{"formula": "L12 Al3Tm", "xc": "PBEsol+SOC", "magnetic moment [μB per atom]": 0.28}
{"formula": "TiPdSi", "sg": "P-62m", "case": "(10-10) surface, 14.7 Å film", "xc": "MS-B86bl", "remark": "doubtful: it includes the strain energy of another functional's geometry", "surface energy [J/m²]": 2.12}
{"formula": "cubic IrMnZrSi", "sg": "F-43m", "xc": "HSE06", "calculated band gap [eV]": 1.73}
{"formula": "triclinic GaSe2", "sg": "P-1", "case": "2D slab, 2 layers", "xc": "HSE06+D3", "electron effective mass [electron masses]": 0.30}
{"formula": "In7NiSe8", "sg": "P3m1", "case": "close pair", "xc": "HISS", "calculated gap between filled and empty levels [eV]": 1.250, "net spin moment of the cell [μB]": 4, "largest spin moment on one atom [μB]": 1.609}
{"formula": "Pd2In", "sg": "C2/m", "xc": "PET-OMAD-S (machine-learned potential)", "formation energy [eV per atom]": -0.53, "measured": "Pd2In (Pnma): formation enthalpy = -181.2 kJ/mol (powder, 320 K, liquid-tin solution calorimetry)"}
{"formula": "triclinic Sn2Ti2ZrHfS12", "sg": "P1", "xc": "rev-vdW-DF2", "formation energy [eV per atom]": -1.19}
{"formula": "monoclinic GaIr2Ti8", "sg": "C2/m", "case": "(110) face, 4.1 Å film", "xc": "PBEsol", "density of states within about 0.2 eV of the Fermi level [states/eV per atom]": 1.311}